Formula; Symmetry; Case; Functional; Remark; Result; measured
α-Ti; -; neutral native titanium interstitial, 36 atoms per supercell; DFT-r2SCAN; -; density of states within about 0.4 eV of the Fermi level 1.073 states/eV per atom; -
wurtzite InSb; P6₃mc; (112̄0) surface, d_slab = 4.7 Å; PET-OMAD-S (machine-learned potential); -; surface energy 0.36 J/m²; -
rhombohedral Bi₂Te₃ (bismuth telluride); R3̄m; 2D sheet, thickness 1 layer; MACE-MPA-0+D3(BJ) (machine-learned potential); -; energy of formation -0.15 eV per atom; -
tetragonal CoNiSi₄ (cobalt nickel silicide); P4/mmm; (101) surface, d_slab = 12.3 Å; DFT-PBEsol; -; "mean distance to the nearest neighbour 2.285 Å; distance between the film's outermost nuclei 10.60 Å; shortest distance between two atoms 2.253 Å"; -
bcc In; -; (110) surface, d_slab = 10.8 Å; RPBE; doubtful: it includes the strain energy of another functional's geometry; surface energy 0.20 J/m²; In (I4/mmm): mean surface energy 0.63 J/m² (generally measured just below melting point)
Sn4S5Se3; R3m; -; DFT-PBE; -; "lattice constant a 7.571 Å; lattice constant c 18.75 Å; density 4.667 g/cm³; mean distance to the nearest neighbour 2.639 Å; mean distance from Se to its 3 nearest neighbours 2.737 Å"; -
orthorhombic GeScBiSe₂Te₂; Pmm2; -; DFT-PBE; -; mean distance from Bi to its 6 nearest neighbours 3.037 Å; -
orthorhombic SnSeS; Imma; -; DFT-PBE; doubtful: it includes the strain energy of another functional's geometry; energy of mixing from SnS2 and SnSe2 in the Fd-3m structure 1.092 meV/atom; -
orthorhombic NbMoTa₂S₈ (niobium molybdenum tantalum sulfide); Pmmm; -; SevenNet-l3i5 (machine-learned potential); -; energy of formation -0.75 eV per atom; -
hexagonal Mo-Ru compound MoRu₃; P6₃/mmc; -; DFT-PBEsol; -; density of states within about 0.2 eV of the Fermi level 0.979 states/eV per atom; -
rhombohedral Co₃PdSi₄ (cobalt palladium silicide); R3; aluminum substituting for cobalt, sublattice concentration 1/12; DFT-PBE; -; density of states within about 0.4 eV of the Fermi level 0.389 states/eV per atom; -
NaCl-type BaTe; -; -; MACE-MPA-0 (machine-learned potential); -; volume 44.4 Å³ per atom; volume 42.62 Å³/atom (diffraction)